rhombohedral ordered Sn<sub>0.5</sub>Ge<sub>0.25</sub>Si<sub>0.25</sub> (space group R3m), uniaxial strain ∥ [0001]: -3% | DFT-LDA | volume per atom 26.8 Å³ per atom
zinc blende HgSe, (111) in-plane biaxial strain of +2.4% | MACE-MPA-0 (machine-learned potential) | volume per atom 32.0 Å³ per atom; vs expt.: unstrained HgSe (F-43m): volume 27.98 Å³/atom (diffraction)
CrTiCN (space group Cm) | DFT (PBEsol) | volume per atom 9.0 Å³ per atom
PbAl2ZrO6 (space group Imm2) | MACE-MPA-0+D3(BJ) (machine-learned potential) | volume per atom 10.8 Å³ per atom
orthorhombic Al1 In2 N5 Y2 (space group Imm2) | DFT (PBE) | volume per atom 12.9 Å³ per atom
Na3SbSeS3 (space group R3m), -0.75% biaxial strain in the (0001) plane | DFT (PBE) | volume per atom 24.6 Å³ per atom
PtPd2NiGe4 (space group Pm), -4.5% biaxial strain in the (001) plane | DFT (PBEsol) | volume per atom 14.7 Å³ per atom
wurtzite CdTe | Stillinger-Weber (force field) | volume per atom 34.0 Å³ per atom; vs expt.: CdTe (F-43m): volume 34.01 Å³/atom (diffraction)
monoclinic Nb1 O8 Ta2 W1 (space group P2/m) | PW91 | volume per atom 11.8 Å³ per atom
tetragonal B2 Ir5 Mg2 Mn1 (space group P4/mbm) | DFT (PBE) | volume per atom 13.1 Å³ per atom
CoAuIn2 (space group Cmmm), +2% biaxial strain in the (100) plane | DFT (PBE) | volume per atom 21.1 Å³ per atom
Sr2TiSnO6 (space group Fm-3m) | DFT (PBEsol) | volume per atom 12.6 Å³ per atom
monoclinic ordered In<sub>0.625</sub>Ga<sub>0.375</sub>Te (space group C2) | SevenNet-l3i5 (machine-learned potential) | volume per atom 33.1 Å³ per atom
monoclinic Ga1 Lu3 O6 (space group Cm) | DFT (PBE) | volume per atom 13.8 Å³ per atom
rhombohedral Mo1 N5 Ti4 (space group R-3m) | GFN1-xTB (tight binding) | volume per atom 9.6 Å³ per atom
tetragonal Ge2 Hf2 I1 P1 (space group P4mm) | DFT (PBE) | volume per atom 20.7 Å³ per atom
BaAu2PbO4 (space group C2/m), -0.75% biaxial strain in the (001) plane | MACE-MPA-0 (machine-learned potential) | volume per atom 19.9 Å³ per atom
rhombohedral ordered CdS<sub>0.4</sub>Se<sub>0.2</sub>Te<sub>0.4</sub> (space group R3m) | MACE-MPA-0 (machine-learned potential) | volume per atom 31.2 Å³ per atom
rhombohedral Co8 Nb1 Ti3 (space group R3m), (11-20) in-plane biaxial strain of -1.5% | DFT (PBEsol) | volume per atom 11.7 Å³ per atom
tetragonal Ag2 Al1 Co1 (space group P4/mmm) | PET-OMAD-S (machine-learned potential) | volume per atom 14.2 Å³ per atom
Ge2SSe (space group Pmn21) | optB88-vdW | volume per atom 24.1 Å³ per atom
NbW2Mo3 (space group C2/m), +0.8% biaxial strain in the (001) plane | PET-MAD-S 1.6 (machine-learned potential) | volume per atom 16.3 Å³ per atom
Nb5N6 (space group P63/mcm), +1% biaxial strain in the (11-20) plane | PET-MAD-S 1.6 (machine-learned potential) | volume per atom 11.3 Å³ per atom; vs expt.: unstrained Nb5N6 (P63/mcm): volume 11.02 Å³/atom (diffraction)
cubic I1 K1 (space group Fm-3m), uniaxial strain ∥ [110]: -1.5% | PET-MAD-S 1.6 (machine-learned potential) | volume per atom 44.1 Å³ per atom; vs expt.: unstrained I1 K1 (Fm-3m): volume 43.78 Å³/atom (diffraction)
trigonal ordered Cd<sub>0.25</sub>Mg<sub>0.75</sub>S (space group P3m1) | WC | volume per atom 23.1 Å³ per atom
tetragonal Co1 Cu1 P2 Y1 (space group I-4m2), uniaxial strain ∥ [001]: -3% | DFT-LDA | volume per atom 13.5 Å³ per atom
WMoO6 (space group P21), -3% biaxial strain in the (001) plane | DFT (PBEsol) | volume per atom 13.5 Å³ per atom
orthorhombic O3 Pb1 Zr1 (space group Pnma), uniaxial strain ∥ [010]: +1% | PET-OMat-S+D3(BJ) (machine-learned potential) | volume per atom 14.2 Å³ per atom; vs expt.: unstrained O3 Pb1 Zr1 (Pbam): volume 14.25 Å³/atom (300 K, diffraction)
rhombohedral Al1 Br1 Li1 N1 (space group R3m) | PBE+D3(BJ) | volume per atom 17.5 Å³ per atom
trigonal Nd2 O3 (space group P-3m1) | PET-OMat-S (machine-learned potential) | volume per atom 15.7 Å³ per atom; vs expt.: Nd2 O3 (P321): volume 15.35 Å³/atom (diffraction)
D022 TaAl<sub>3</sub> | DFT-LDA | volume per atom 15.3 Å³ per atom; vs expt.: volume 15.75 Å³/atom (293 K, diffraction)
trigonal ordered HgS<sub>0.75</sub>Te<sub>0.25</sub> (space group P3m1) | PET-MAD-S 1.6 (machine-learned potential) | volume per atom 28.3 Å³ per atom